Simulation summary

When KAgCdS2 (P2/c) is calculated with LDA (VWN), the computed bandgap energy is 1.74 eV. Measurements on KAgCdS2 (alloy, P-3m1) find a band gap of 1.92 eV (diffuse reflectance).